First-principles data

CrB (Cmcm) by PBEsol -> average DOS within approximately ±0.2 eV of the Fermi level 0.695 states/eV per atom, mean Fermi speed 3.290 10⁵ m/s
Ge$_2$SiC (P3m1), (11$\bar{2}$0) face, 7.0 Å thin film by LDA -> calculated E$_g$^dir 0.430 eV
face-centered cubic copper, (110) face, 3.9 Å thin film by PBE+D3 -> E$_{vac}$ − E$_F$ 4.4 eV; vs experiment: work function 4.48 eV (single crystal, (110) face, photoelectric yield)
NaLiTa2O6 (R3) by SevenNet-0 (machine-learned potential) -> bulk elastic modulus 103 GPa